We ran PBE+D3(BJ) on ordered Mg0.2Cd0.4Zn0.4Te [R3m] and found that its cell volume per atom is 32.0 Å³ per atom.

When Pd2AgLi [Fm-3m] (on the lattice of Pd2AgCu) is calculated with PBEsol (remark: doubtful), the electronic DOS in a window of about ±0.2 eV centered on the Fermi energy is 0.357 states/eV per atom.

When In2MnFeO6 [P-6m2] (+3.38% shear strain between [0001] and [1-100]) is calculated with PBEsol (remark: doubtful), the electronic DOS in a window of about ±0.2 eV centered on the Fermi energy is 0.138 states/eV per atom and the near-EF spin polarization is -19.19 %.

When hexagonal lanthanum oxide [P-3m1] (biaxial ε∥ = -1.6%, (0001) plane) is calculated with HSE06@PBE, the calculated lowest direct band-gap energy E_dir is 5.850 eV. Experiment gives La2O3 (C-form, Ia-3) an optical gap of 5.6 eV (film, onset of strong absorption, UV absorption edge).

When B1 In1 P1 Sb1 [P3m1] is calculated with PBE, the K0 is 70 GPa.

We ran PBE0@PBE on Cd1 O7 Si2 Sn1 [C2] (biaxial ε∥ = -0.75%, (001) plane) and found that its calculated VBM–CBM gap is 5.13 eV.

When Cu1 Hf1 N2 [P3m1] is calculated with PBE, the formation energy is -0.62 eV atom⁻¹.

We ran LAK on Li2SnWO6 [P4/m] (at 10 GPa) (remark: doubtful) and found that its CBM effective mass is 1.62 m_0.

We ran PBEsol on ordered Si2.5Ge0.5N4 [Pm] (+1.2% strain applied along the [010] axis) and found that its directionally averaged hole effective mass (harmonic mean) is 1.034 m_0, its energy relative to the unstrained structure is 2.231 meV per atom and its uniaxial stress (tension positive) is 5.488 GPa.

We ran PBEsol on P3 Zn1 [R-3m] and found that its calculated VBM–CBM gap is 0.00 eV.

We ran PBE on Nb1 O5 Ta1 [P2_1/m] (biaxial ε∥ = +0.8%, (001) plane) and found that its cell volume per atom is 14.3 Å³ per atom.

When Fe2 Sb1 Te1 [P-6m2] (under uniaxial strain of +1.6% in the [0001] direction, other dimensions fixed) is calculated with r2SCAN, the magnetic moment is 0.95 μ_B/atom.

When Sr3CrO4F [I4/mcm] is calculated with PBE+U, the unit-cell edge length a is 6.807 Å and the unit cell dimension c is 11.86 Å.

When WMoSe4 [P-3m1] (+1% biaxial strain in the (0001) plane) is calculated with GFN1-xTB (tight binding), the calculated VBM–CBM gap is 0.86 eV. Experimentally, Mo0.5W0.5Se2 (monolayer, P63/mmc) has an optical gap of 1.65 eV (monolayer, 12 K, photoluminescence).

We ran PET-OMat-S (machine-learned potential) on ordered Mg0.75Zn0.25S [R-3m] and found that its formation energy is -1.19 eV atom⁻¹.

We ran PET-OMat-S (machine-learned potential) on purple plague [P-3m1] and found that its single-crystal elastic constant C44 is 58.87 GPa, its polycrystalline Poisson's ratio ν (Hill average) is 0.314, its polycrystalline P-wave velocity is 4.332 km s⁻¹, its transverse sound velocity vt of the polycrystalline aggregate is 2.257 km s⁻¹ and its Debye temperature from elastic constants is 291.6 K. Experimentally, AuAl2 (Fm-3m) has a Debye temperature of 192 K (from 197Au recoil-free fraction, Mössbauer recoil-free fraction).